pyrargyrite (Ag3SbS3) (R3c): calculated and measured properties

Volume
- calculated, PET-OMAD-S (machine-learned potential): 21.28 Å³/atom
- calculated, PET-OMat-S (machine-learned potential): 23.59 Å³/atom
- calculated, r²SCAN+rVV10: 23.24 Å³/atom
- calculated, PBEsol: 21.32 Å³/atom
- calculated, PBE: 23.76 Å³/atom
- calculated, r2SCAN: 22.82 Å³/atom
- calculated, HSE06: 23.68 Å³/atom
- experiment: 21.91 Å³/atom (diffraction)
- experiment: 21.94 Å³/atom (diffraction)

Density
- calculated, HSE06: 5.412 g/cm³
- calculated, r²SCAN+rVV10: 5.53 g/cm³
- calculated, PBE: 5.41 g/cm³
- calculated, r2SCAN: 5.63 g/cm³
- experiment: 5.82 g/cm³ (pyrargyrite, calculated from X-ray cell)
- experiment: 5.85 g/cm³ (pyrargyrite, pure mineral)

C33
- calculated, r2SCAN: 31.1 GPa
- experiment: 35.6 GPa (pyrargyrite, single crystal)

C44
- calculated, r2SCAN: 8.5 GPa
- experiment: 11.6 GPa (pyrargyrite, single crystal)

Band gap
- calculated, mTASK: 1.99 eV
- calculated, PBE: 0.94 eV
- calculated, r²SCAN+rVV10: 0.81 eV
- calculated, r2SCAN: 1.13 eV
- calculated, PBEsol: 0.42 eV
- calculated, HISS+SOC: 2.22 eV
- calculated, DD-r²SCANH with spin-orbit coupling: 1.80 eV
- calculated, HSE06: 1.65 eV
- calculated, AM05: 1.03 eV
- calculated, GW (G₀W₀@r²SCAN): 1.73 eV
- calculated, PW91: 0.95 eV
- calculated, LAK: 1.60 eV
- experiment: 1.84 eV (pyrargyrite, powder, diffuse reflectance spectroscopy)
- experiment: 1.77 eV (single crystal, thermal gap from intrinsic conductivity, conductivity vs temperature)
- experiment: 1.8 eV (pyrargyrite)
- experiment: 1.9 eV (approximate)

Lattice constant a
- calculated, PBE: 10.93 Å
- calculated, HSE06: 10.98 Å
- calculated, r2SCAN: 10.92 Å
- experiment: 11.052 Å (299 K, powder XRD)
- experiment: 11.058 Å (298 K)
- experiment: 11.06 Å (pyrargyrite)